DFT results

Formula	Symmetry	Method	ε(0)	experiment
Pb2SnF6	#39	r²SCAN	28.8	-
strontium chloride fluoride (SrClF)	#62	r²SCAN	10.1	SrClF (P4/nmm): static permittivity = 7 (along c)